Simulation summary

NbSrO3 (space group I4/mcm) by OFR2 => volume 13.0 Å³ per atom; vs experiment: NbSrO3 (Pnma): volume = 13.07 Å³/atom (diffraction)
PbZn3S2Te2 (space group R3m), on the lattice of CdZn3S2Te2 by DFT (r2SCAN) => calculated band gap 0.87 eV
CuSnTe2 (space group R-3m) by rSCAN => formation energy -0.10 eV per atom
AgCuCdGeSe4 (space group I-4) by PET-OMAD-S+D3(BJ) (machine-learned potential) => bulk modulus 65 GPa
ZnCuCl3 (space group Cmc2_1) by HSE06+D3(BJ) (remark: without LO-TO splitting) => highest zone-center phonon 320 cm⁻¹
Al4Si (space group I4/m) by RPA@r2SCAN => formation energy 0.12 eV per atom
SnZn2SiAs4 (space group I-42m), at 1 GPa by HISS => calculated band gap 1.14 eV
AlLiSiO4 (space group I-4) by SCAN+rVV10 => electron effective mass 0.49 electron masses